Computed values

InGa2As3 (Imm2), +1% biaxial strain in the (010) plane by GFN1-xTB (tight binding) -> atomic volume 25 Å3/atom
HfSi$_6$C$_4$Ge$_3$ (R3m) by MACE-MPA-0 (machine-learned potential) -> atomic volume 15 Å3/atom
ordered Zr$_{0.5}$Ti$_{0.5}$O$_2$ (P2$_1$) by LDA -> calculated bandgap 2.6 eV; vs measured: Zr0.5Ti0.5O2 (alloy, Pbcn): band gap = 3.65 eV (diffuse reflectance at room temperature)
Ga$_4$InAs$_2$Sb$_3$ (R3m) by PET-MAD-S 1.6 (machine-learned potential) (remark: without LO-TO splitting) -> highest phonon wavenumber at q = 0 (without LO–TO splitting) 254 cm^-1
ordered Ge$_{0.5}$Si$_{0.5}$O$_2$ (Cmmm), ε_[100] = +0.5%, uniaxial by HSE06 -> calculated minimum direct band gap 4.341 eV
PbSbAsO$_6$ (P$\bar{3}$1c), (0001)-plane biaxial strain: +1.2% by LDA -> electron effective mass 0.37 m_e
cubic perovskite BaTiO$_3$ by r2SCAN -> calculated bandgap 2.3 eV; vs measured: band gap = 3.41 eV (thermal gap from high-temperature equilibrium conductivity (above 600 C), conductivity minimum vs PO2)
Co$_2$SbAsS$_2$ (P2$_1$), (001)-plane biaxial strain: +1.6% by PBE -> hole effective mass (harmonic mean over directions) 0.549 m_e, total energy per atom referenced to zero strain 7.074 meV atom⁻¹, direction-averaged in-plane stress σ$_{ip}$ (positive for tension) 4.500 GPa
ordered AlAs$_{0.5}$Sb$_{0.5}$ (Pmn2$_1$), ε_[010] = -4.5%, uniaxial by PBEsol -> a 4.197 Å, cell length b 8.021 Å, lattice parameter c 6.022 Å, crystal density 4.105 g/cc, average nearest-neighbor distance 2.485 Å, minimum first-shell coordination distance d$_{min}$ of Sb 2.621 Å
hafnium titanium zirconium selenide HfTiZr$_2$Se$_8$ (C222) by AM05 -> atomic volume 24 Å3/atom
Hf$_2$PbSiO$_8$ (I$\bar{4}$m2) by revPBE -> atomic volume 13 Å3/atom
Cd$_2$Zn$_6$S$_7$Se (Cm), +1.5% biaxial (010) strain at constant perpendicular cell length by PBEsol -> electron effective mass 0.14 m_e
Cd4ZnSeS4 (Cm), -1.2% uniaxial strain along [010] by BLYP -> atomic volume 26 Å3/atom
indium selenide InSe, free-standing 2D crystal, under an in-plane biaxial strain of +3% by LDA -> E$_{vac}$ − E$_{VBM}$ 5.6 eV
CuAu-I ordered In$_{0.5}$Ga$_{0.5}$As, ε_[110] = +1.5%, uniaxial by PBE (remark: without LO-TO splitting) -> highest phonon wavenumber at q = 0 (without LO–TO splitting) 230 cm^-1
alpha-cristobalite SiO2 (P41212), at 6 GPa by non-SCC DFTB (tight binding) -> atomic volume 10 Å3/atom; vs measured: SiO2 (P41212) at ambient pressure: volume = 14.40 Å³/atom (338 K, diffraction)